Calculated properties

C14 ScMn$_{2}$; DFT-PBEsol; average volume per atom: 13 A^3/atom
pyrite-type manganese ditelluride; BEEF-vdW; average volume per atom: 28 A^3/atom; vs expt.: volume 27.89 Å³/atom (diffraction)
orthorhombic strontium cobalt oxide (Sr$_{2}$Co$_{2}$O$_{5}$) (Ima2); r²SCAN+U, at 300 K with vibrations; average volume per atom: 13 A^3/atom; vs expt.: volume 13.36 Å³/atom (diffraction)
hexagonal aluminum titanium nitride (AlTi$_{4}$N$_{3}$) (P6$_{3}$/mmc); r²SCAN-L; average volume per atom: 11 A^3/atom; vs expt.: volume 11.33 Å³/atom (diffraction)
rhombohedral Tl$_{2}$O (dithallium oxide) (R$\bar{3}$m); HSEsol; average volume per atom: 22 A^3/atom; vs expt.: volume 22.51 Å³/atom (diffraction)
rhombohedral In(OH)$_{3}$ (indium trihydroxide) (R$\bar{3}$); revPBE+D3; average volume per atom: 9 A^3/atom
KAg11V4O16 (Pbca); r²SCANh; average volume per atom: 14 A^3/atom
alpha-ThC2 (C2/c); SCAN; average volume per atom: 16 A^3/atom; vs expt.: volume 14.69 Å³/atom (diffraction)
LiSrBO3 (P21/c); r²SCAN+D4; average volume per atom: 12 A^3/atom; vs expt.: volume 11.64 Å³/atom (diffraction)
alpha-antimony dioxide; r²SCAN+rVV10; average volume per atom: 13 A^3/atom; vs expt.: volume 12.90 Å³/atom (diffraction)
gamma-InSe (R3m); SCAN; average volume per atom: 30 A^3/atom
zircon-type terbium orthovanadate; PBE0; average volume per atom: 13 A^3/atom; vs expt.: volume 13.44 Å³/atom (diffraction)